Computed values

cuprostibite (Cu2Sb); PBE+D3(BJ); electronic density of states near the Fermi level (within about 0.2 eV): 0.315 states/eV per atom
ordered Zr0.75Ti0.25N (Pm-3m, cubic), point defect W_Ti, 1 in every 4 substituted; DFT-PBE (remark: doubtful); electronic density of states near the Fermi level (within about 0.4 eV): 0.402 states/eV per atom
zinc-blende CdTe (F-43m); MACE-MPA-0 (machine-learned potential); atomic volume: 37 Å^3/atom [experiment: volume 34.01 Å³/atom (diffraction)]
TiNbCN (I-4m2, tetragonal); PET-MAD-S 1.6 (machine-learned potential); polycrystalline shear wave velocity: 4.873 km s⁻¹; ΘD (elastic): 733.9 K
MoP (P-6m2), (11-20) surface, 11.3 Å film; DFT-PBE; electronic density of states near the Fermi level (within about 0.2 eV): 0.740 states/eV per atom
Ta4N5(001) slab (I4/m, tetragonal), 8.5 Å slab; DFT-PBEsol; ⟨dNN⟩: 2.054 angstrom; z_max − z_min of the slab's atomic positions: 6.807 angstrom; shortest nearest-neighbor distance: 2.020 angstrom
Sr2ZrTiO6(100) slab (I4/m, tetragonal), 8.4 Å slab; DFT-r2SCAN; conduction band minimum below the vacuum level: 2.9 eV
In2Ga3AlSb5As (Cm); PET-OMat-S (machine-learned potential); ΔHf: -0.1 eV/atom
ordered AlAs0.75P0.25 (P-43m, cubic); LAK; empirical-model Hv: 7.603 GPa; isotropic aggregate VP: 6.618 km s⁻¹; polycrystalline shear wave velocity: 3.900 km s⁻¹; ΘD (elastic): 453.8 K
ordered Hf0.5Zr0.5N (P-1, triclinic), point defect Sc_Zr, 1 in every 8 substituted; DFT-PBE; electronic density of states near the Fermi level (within about 0.4 eV): 0.307 states/eV per atom
Ti4InC2Sb (P-6m2); DFT (LDA); electronic density of states near the Fermi level (within about 0.2 eV): 0.445 states/eV per atom
C40 TaSi2(0001) slab, 4.4 Å slab; DFT-PBEsol; electronic density of states near the Fermi level (within about 0.2 eV): 0.611 states/eV per atom
Sr2CuO2Br2 (I4/mmm, tetragonal); PBE+D4; electronic density of states near the Fermi level (within about 0.4 eV): 0.131 states/eV per atom
ordered TiS1.5Se0.5 (Cm, monoclinic), ultrathin sheet, 3 layers thick; PBE+rVV10L; calculated energy band gap: 0.1 eV
ordered TiSe1.5S0.5, ultrathin sheet; DFT-HSE06 (remark: doubtful: it includes the strain energy of another functional's geometry); enthalpy of mixing from the two-dimensional end members TiS2 and TiSe2 of the same structure type: -0.091 meV/atom
Zr2IrAuSn2(11-20) slab (R3m, rhombohedral), 9.0 Å slab; MACE-MPA-0 (machine-learned potential); γ_surf: 1.4 J/m2